PBEsol+U gives the (100) surface plane of tetragonal ordered Mg₀.₅Zn₀.₅O in P4/nmm, #129 (9.0 Å film) an ionisation energy of 5.08 eV.
HISS predicts that the (010) surface plane of monoclinic Zn₂Mg₂Se₃Te in Cm, #8 (8.3 Å film) has an ionisation energy of 6.75 eV.
r²SCAN+D4 predicts that the (110) surface plane of cubic AuSrP in P2₁3, #198 (9.3 Å film) has an ionisation energy of 2.55 eV.
SCAN predicts that the (110) surface plane of antifluorite dimagnesium carbide (7.7 Å film) has an ionisation energy of 4.02 eV.
r2SCAN meta-GGA gives the (100) surface plane of tetragonal InNa₄Br₅ in I4/m, #87 (14.4 Å film) an ionisation energy of 4.21 eV.
vdW-DF2 gives the (100) surface plane of tetragonal NiCs₂Cl₅ in I4mm, #107 (18.0 Å film) an ionisation energy of 6.56 eV.
PBEsol+SOC gives the (100) surface of CeCo2Ge2 in I4/mmm (4.0 Å film) an ionisation energy of 4.15 eV.
Experimentally, CeO2 (Fm-3m) has an ionisation energy of 7.55 eV (film, (111) face, photoelectron spectroscopy). DFT (PBEsol) predicts that the (111) surface of ceria (CeO2) in Fm-3m (12.5 Å film) has an ionisation energy of 6.32 eV.
DFT (PBEsol) predicts that a (11-20) film of HgGeS (about 9 Å thick, with Si for the outermost Ge) has an ionisation energy of 5.19 eV.
r2SCAN meta-GGA predicts that the (100) surface of Cs2CaCl2I2 in I4/mmm (5.4 Å film) has an ionisation energy of 5.88 eV.
DFT (PBEsol) predicts that the (100) surface of K2CdCl4 in C2/m (17.2 Å film) has an ionisation energy of 6.00 eV.
HISS gives the (010) surface of Ca2MgS3 in Immm (13.8 Å film) an ionisation energy of 5.92 eV.
HSE06+D3 predicts that a two-dimensional crystal of monoclinic GaBNP in C2/m, #12 (5 layers) has an ionisation energy of 5.86 eV.
rev-vdW-DF2 gives a two-dimensional crystal of orthorhombic GeSbTe in Pnna, #52 (1 layer) an ionisation energy of 5.00 eV.
r2SCAN meta-GGA gives the (010) surface of SrTaF7 in P21/m (7.2 Å film) an ionisation energy of 9.80 eV.
DFT (PBEsol) predicts that the (010) surface plane of monoclinic SnGe₄Si in Cm, #8 (4.1 Å film, hydrogen-capped) has an ionisation energy of 4.89 eV.
DFT-LDA gives the (010) surface plane of monoclinic ordered ZnSe₀.₅Te₀.₅ in Cm, #8 (6.2 Å film) an ionisation energy of 5.56 eV.
HISS predicts that the (010) surface plane of monoclinic Zr₂MnIn₂S₆ in C2/m, #12 (16.3 Å film) (remark: not the ground state) has an ionisation energy of 5.52 eV.
HSE12 predicts that the (11-20) surface of MgCdHg2Te4 in R3m (6.9 Å film) has an ionisation energy of 5.74 eV.
r2SCAN meta-GGA predicts that the (010) surface plane of monoclinic strontium orthogermanate in P2₁/m, #11 (14.6 Å film) has an ionisation energy of 6.05 eV.
r2SCAN meta-GGA predicts that the (110) surface of Ba2CaWO6 in Fm-3m (5.9 Å film) has an ionisation energy of 5.07 eV.
optB88-vdW gives the (110) surface plane of cubic RbCs₂AsF₆ in Fm-3m, #225 (13.3 Å film) an ionisation energy of 5.42 eV.
vdW-DF2 predicts that a two-dimensional crystal of rhombohedral silicon phosphide in R-3m, #166 (3 layers) has an ionisation energy of 5.37 eV.
rVV10 predicts that a sheet of Ga2TeSe in C2/m (1 layer) has an ionisation energy of 5.63 eV.